Computed values

formula & symmetry & case & functional & volume [Å³ per atom] & observed \\
\hline
HfTaIn4 & P4/mmm & -1% biaxial strain in the (001) plane & HISS+SOC & 22 & - \\
RbNbSe$_3$ (rubidium niobium selenide) & #36 & +1% biaxial strain in the (001) plane & SevenNet-l3i5 (machine-learned potential) & 31 & - \\
BeCuAgGeTe$_4$ & #82 & - & r2SCAN meta-GGA & 27 & - \\
InZr4Cu & P4/mmm & - & PET-OMat-S (machine-learned potential) & 21 & - \\
CdZn3S3Te & Cm & -1.5% uniaxial strain along [100] & PET-OMAD-S (machine-learned potential) & 22 & - \\
Ba3Ti2S7 & I4/mmm & at 2 GPa & optPBE-vdW & 24 & - \\
Mo2GeN & P63/mmc & - & TM & 13 & - \\
Rb$_2$CdO$_2$ (rubidium cadmium oxide) & #72 & - & DFT-LDA & 20 & - \\
Zn$_2$CdHgS$_3$Se & #6 & +2.4% biaxial strain in the (001) plane & PET-OMAD-S (machine-learned potential) & 23 & - \\
CsCl-type cesium hydride & - & - & HSE06 hybrid DFT & 28 & CsH (Fm-3m): volume = 32.40 Å³/atom (diffraction) \\
BeZnSe$_2$ (beryllium zinc selenide) & #160 & +1% uniaxial strain along [0001] & DFT (PBEsol) & 20 & - \\
Pb$_3$CdSe$_4$ (lead cadmium selenide) & #166 & - & r2SCAN meta-GGA & 28 & - \\